Calculated properties

1. tetragonal Y$_{10}$Rh$_{3}$Pd$_{27}$ intermetallic (#87): r2SCAN meta-GGA theoretical band gap 0.00 eV
2. orthorhombic iron gallium aluminum selenide (FeGaAlSe$_{4}$) (#16): HSE06 hybrid DFT theoretical least direct gap 2.43 eV, theoretical band gap with spin-orbit coupling 2.41 eV
3. trigonal barium zirconium nitride (Ba$_{2}$Zr$_{6}$N$_{9}$) (#162): r2SCAN meta-GGA volume 15.1 Å³/atom
4. orthorhombic O$_{5}$V$_{2}$ (#59): r2SCAN+U volume 12.8 Å³/atom; vs experiment: volume 12.91 Å³/atom (diffraction)